Simulation summary

We ran DFT (LDA) on indium gallium aluminum selenide (InGa$_2$AlSe$_4$) [P3m1] (+2% biaxial strain in the (0001) plane) (remark: doubtful: the gap is so narrow that the bands may be inverted) and found that its orientationally averaged effective hole mass (harmonic average) is 0.114 m_0.

When PZT 50/50 [P4/mmm] is calculated with mBJ, the orientationally averaged effective hole mass (harmonic average) is 0.533 m_0.

When Na$_4$Br$_3$Cl [Pm$\bar{3}$m] (+1% biaxial strain in the (001) plane) is calculated with DFT (LDA), the orientationally averaged effective hole mass (harmonic average) is 0.921 m_0, the total energy per atom referenced to zero strain is 0.810 meV/atom and the average in-plane stress (tensile positive) is 0.625 GPa.

When MgPb2Se2Te [Imm2] is calculated with PW91 (remark: doubtful), the orientationally averaged effective hole mass (harmonic average) is 0.211 m_0.

When barium titanium tin oxide (Ba$_2$TiSnO$_6$) [Amm2] (+2.4% uniaxial strain along [001], other dimensions held) is calculated with DFT-PBEsol (remark: doubtful), the orientationally averaged effective hole mass (harmonic average) is 1.108 m_0.

We ran revPBE+D3(BJ) on Lu4O3Se3 [Cm] and found that its orientationally averaged effective hole mass (harmonic average) is 0.459 m_0.

When strontium gallium niobium oxide (Sr$_2$GaNbO$_6$) [Fm$\bar{3}$m] is calculated with DFT-PBE (remark: doubtful), the orientationally averaged effective hole mass (harmonic average) is 1.224 m_0.

We ran DFT-PBEsol on cubic cesium lead bromide [Pm$\bar{3}$m] (-1.5% uniaxial strain along [110]) and found that its orientationally averaged effective hole mass (harmonic average) is 0.132 m_0, its total energy per atom referenced to zero strain is 0.423 meV/atom and its uniaxial tensile stress (negative in compression) is -0.214 GPa. Measurements on unstrained CsPbBr3 (Pnma) find a hole mass of 0.24 m_e (single crystal, angle-resolved photoelectron spectroscopy).

When PbLi$_2$GeSe$_4$ [I$\bar{4}$] is calculated with DFT-PBEsol, the orientationally averaged effective hole mass (harmonic average) is 0.783 m_0.

When SnGeS2 [Pmn21] is calculated with LDA (VWN), the orientationally averaged effective hole mass (harmonic average) is 0.311 m_0.

When molybdenum tungsten sulfide (MoWS$_4$) [P$\bar{6}$m2] (+0.8% biaxial strain in the (0001) plane) is calculated with GLLB-SC, the orientationally averaged effective hole mass (harmonic average) is 0.753 m_0.

When InGa2AlO6 [R3] (-1.5% uniaxial strain along [0001]) is calculated with DFT-PBEsol (remark: doubtful), the orientationally averaged effective hole mass (harmonic average) is 1.714 m_0.

We ran MS2 on h-boron nitride (remark: doubtful) and found that its orientationally averaged effective hole mass (harmonic average) is 1.001 m_0.

We ran PBE+D3(BJ) on 4H-silicon carbide and found that its orientationally averaged effective hole mass (harmonic average) is 0.613 m_0. In the lab, SiC (P63mc) shows a hole mass of 1 m_e (4H, 300 K).

We ran DFT (LDA) on Cd$_6$S$_5$Se [P3m1] and found that its orientationally averaged effective hole mass (harmonic average) is 0.275 m_0.

We ran WC on InGaAl2O6 [R3] (pressurized to 5 GPa) and found that its orientationally averaged effective hole mass (harmonic average) is 1.706 m_0.